{"compound": "KBO2", "space_group": "R-3c", "method": "GGA-PBE", "cell parameter a [angstrom]": 12.868, "cell parameter along the c axis [angstrom]": 7.555, "experiment": "a = 12.76, c = 7.34 Å (X-ray diffraction)"}
{"compound": "Cr2O3 (chromia)", "space_group": "#167", "method": "r2SCAN+D3, with HSE06's ε∞", "static k value": 10.2, "experiment": "static permittivity 13.3"}
{"compound": "α-manganese sulfate", "method": "MS2", "remark": "in its own antiferromagnetic order", "magnetization M [μ_B/atom]": 0.00}
{"compound": "CaGa2O4 (calcium gallate)", "space_group": "#33", "method": "HSE06+D3", "calculated smallest direct band-gap energy E_g,dir [eV]": 4.96}
{"compound": "GdFe3(BO3)4 (gadolinium iron borate)", "space_group": "#155", "method": "HSE06+D3", "calculated electronic band gap [eV]": 3.81}
{"compound": "zirconium tin carbide MAX phase", "method": "LAK", "aggregate shear modulus [GPa]": 85.8, "isotropic Young's modulus [GPa]": 211, "isotropic Poisson's ratio": 0.229, "C11 [GPa]": 233, "C12 [GPa]": 70.4, "C13 [GPa]": 78.7, "experiment": "Young's modulus 178 GPa"}
{"compound": "diamond cubic Si", "space_group": "Fd-3m", "method": "r²SCAN", "C33 [GPa]": 168, "C44 [GPa]": 81.3, "C66 [GPa]": 81.3, "experiment": "C33 166.1 GPa (single crystal, sample axes, axes 1 and 2 not cube axes, laser ultrasonics group velocity), C44 79.6 GPa (diamond, single crystal, pure)"}
{"compound": "ZnHo2BaO5", "space_group": "#62", "method": "r2SCAN+D3", "remark": "of the electrons alone, at long wavelengths", "refractive index": 2.05, "birefringence Δn": 0.0201}
{"compound": "Be3Al2Si6O18 (beryllium aluminum silicate)", "space_group": "#192", "method": "optB88-vdW", "bulk modulus B_0 [GPa]": 174, "experiment": "bulk modulus 176.57 GPa (beryl, single crystal, 298 K, adiabatic, sample of density 2.724 g/cm3, Hill average from single-crystal elastic constants, ultrasonic pulse)"}
{"compound": "green phase CuTm2BaO5", "method": "revPBE+D3", "static k value": 20.0, "experiment": "static permittivity 12.8 (ceramic, microwave frequency)"}
{"compound": "Ni3B (trinickel boride)", "space_group": "#62", "method": "GGA-PBEsol", "E_f [eV atom⁻¹]": -0.30, "experiment": "formation enthalpy -88.9 kJ/mol (orthorhombic, 298 K)"}
{"compound": "rock-salt BaS", "space_group": "Fm-3m", "method": "rVV10", "aggregate shear modulus [GPa]": 25.7, "isotropic Young's modulus [GPa]": 65.0, "isotropic Poisson's ratio": 0.262, "C11 [GPa]": 103, "C12 [GPa]": 16.9, "C13 [GPa]": 16.9}